* Sb2TeSe2 (space group Pnma, No. 62): r²SCAN+rVV10 theoretical band gap 0.7 eV
* tripotassium phosphate (space group Pnma, No. 62): DFT-HSE06 theoretical band gap 5.8 eV
* Zr3Au4Sn4 (space group I-42m, No. 121): DFT-HSE06 theoretical band gap 0.6 eV
* BaSrAlTaO6 (space group F-43m, No. 216): DFT-HSE06 theoretical band gap 5.2 eV
* GdIn17Ga18As36 (space group P-4m2): DFT-HSE06 theoretical band gap 0.8 eV
* YZr2VO8 (space group I-42m): DFT-HSE06 theoretical band gap 4.0 eV
* Ni3SnAs (space group Pnma, No. 62): DFT-r2SCAN theoretical band gap 0.0 eV
* Ba2BiInS5 (space group Pnma, No. 62): r²SCAN+rVV10 theoretical band gap 2.5 eV; vs observed: Ba2BiInS5 (Cmc21): band gap = 1.55 eV (UV-vis-NIR optical absorption)
* Hf12TlPbGe4C6 (space group P3): DFT-r2SCAN theoretical band gap 0.0 eV
* BaCuSi (space group P213, No. 198): DFT-PBEsol theoretical band gap 0.0 eV
* MgCdAs4 (space group Pc, No. 7): G0W0 with spin-orbit coupling theoretical band gap 1.9 eV
* CuVF6 (space group P-1): DFT-HSE06 theoretical band gap 3.4 eV
* CsGaSe2 (space group C2/c, No. 15): DFT-r2SCAN theoretical band gap 2.9 eV
* ThNp3O8 (space group Pm-3m, No. 221): DFT-HSE06 theoretical band gap 3.0 eV
* Rb5K2Ag8V5O20 (space group C2): DFT-HSE06 theoretical band gap 3.0 eV
* bismuth titanate (space group I4/mmm, No. 139): DFT-HSE06 theoretical band gap 2.8 eV; vs observed: Bi4Ti3O12 (phase not stated): band gap = 3.1 eV
* V2TeO7 (space group P21212, No. 18): DFT-r2SCAN theoretical band gap 3.1 eV
* Li2Zn3S4 (space group P-42m, No. 111): DFT-HSE06 theoretical band gap 3.5 eV
* CsKSe2 (space group Pmmn, No. 59): DFT-HSE06 theoretical band gap 2.1 eV
* tetrafluoroethylene (space group P21/c, No. 14): DFT-HSE06 theoretical band gap 6.7 eV
* Ti3O (space group P-31c, No. 163): DFT-r2SCAN theoretical band gap 0.0 eV
* Nb3B2 (space group P4/mbm, No. 127): MS2 theoretical band gap 0.0 eV; vs observed: band gap = 0 eV (metallic, no gap)
* Ti2GeO6 (space group Ibam, No. 72): HSEsol theoretical band gap 5.7 eV
* Cs2RbAl2AsSe3 (space group Pnma, No. 62): DFT-HSE06 theoretical band gap 2.3 eV